DFT-PBEsol predicts that TiRhCu2 in P4/mmm has a mean density of states in a window of roughly ±0.2 eV centred on E_F of 0.977 states/eV per atom, an average Fermi velocity of 2.261 10⁵ m/s, a G_VRH of 53.02 GPa, an isotropic Young's modulus in the Voigt–Reuss–Hill (VRH) scheme of 145.6 GPa, an elastic stiffness constant C11 of 252.5 GPa and an elastic stiffness constant C12 of 165.0 GPa. DD-RSH-CAM predicts that CaPbCdO2ICl in Cm has a calculated VBM–CBM gap of 4.77 eV. DFT-PBEsol gives Al2PAs in R-3m (+1.6% biaxial strain in the (0001) plane) a frequency of the lowest Γ-point optical mode (negative values denote imaginary frequencies) of 81.99 cm-1. rev-vdW-DF2 predicts that TaW4 in No. 139 has a mean density of states in a window of roughly ±0.2 eV centred on E_F of 0.328 states/eV per atom. DFT-r2SCAN gives Li2TlAsI6 in No. 148 a unit cell dimension a of 7.365 Å, a unit-cell edge length c of 24.30 Å, a D_calc of 4.603 g/cc, a nearest-neighbor distance averaged over all atoms of 2.960 Å, a d_min(As–first shell) of 2.884 Å and a longest As bond length in the first coordination shell of 2.884 Å. DFT-r2SCAN predicts that Cs4AuLiAs2 in No. 12 has a D_calc of 5.015 g/cc, a nearest-neighbor distance averaged over all atoms of 3.140 Å, a unit cell dimension a of 8.224 Å, a b lattice parameter of 11.21 Å, a unit-cell edge length c of 6.357 Å and a conventional-cell β of 90.16 degrees. DFT-r2SCAN predicts that yttrium orthoniobate in No. 141 (on the lattice of YVO4) has a calculated VBM–CBM gap of 4.76 eV. Measurements on unstrained YNbO4 (monoclinic fergusonite, C2/c) find a band gap of 4.55 eV (powder, UV-vis diffuse reflectance). DFT (LDA) predicts that Ag2PbTe3 in No. 44 has a calculated VBM–CBM gap of 0.00 eV. PET-OMat-S (machine-learned potential) gives cubic manganese hexafluorozirconate in No. 225 (-1% biaxial strain in the (001) plane) a frequency of the lowest Γ-point optical mode (negative values denote imaginary frequencies) of -48.57 cm-1. DFT-HSE06 predicts that LaAg2GaS4 in No. 82 has a frequency of the lowest Γ-point optical mode (negative values denote imaginary frequencies) of 32.98 cm-1. PET-MAD-S 1.6 (machine-learned potential) gives zinc-blende magnesium telluride (-1% uniaxial strain along [001]) a strain energy per atom of 0.094 meV per atom and an applied uniaxial stress (σ > 0 for tension) of -0.141 GPa. DFT-r2SCAN predicts that LaRu2As2 in I4/mmm has a D_calc of 8.538 g/cc, a nearest-neighbor distance averaged over all atoms of 2.600 Å, a unit cell dimension a of 4.175 Å, a unit-cell edge length c of 10.96 Å and a ⟨d_NN⟩ (As site, 5-fold coordination) of 2.542 Å. Experimentally, LaRu2As2 (I4/mmm) has a = 4.182, c = 10.59 Å (295 K, powder X-ray diffraction). HLE16 predicts that Be2Zn2TeSe3 in No. 5 has a hole effective mass m_h* harmonically averaged over directions of 0.443 mₑ. rev-vdW-DF2 predicts that In2Al2PSb3 in No. 156 has a volume of 30.2 Å^3/atom. DFT-PBEsol predicts that rhombohedral nickel sulphide has a bulk modulus B_0 of 145 GPa. As measured, NiS (R3m) has a bulk modulus of 111 GPa (single crystal, single-crystal X-ray diffraction to 34.7 GPa). DFT-r2SCAN gives Cs2I2S5O in Cm a mean nearest-neighbor distance d_NN(O) of 1.830 Å and a mean nearest-neighbor distance d_NN(S) of 2.310 Å.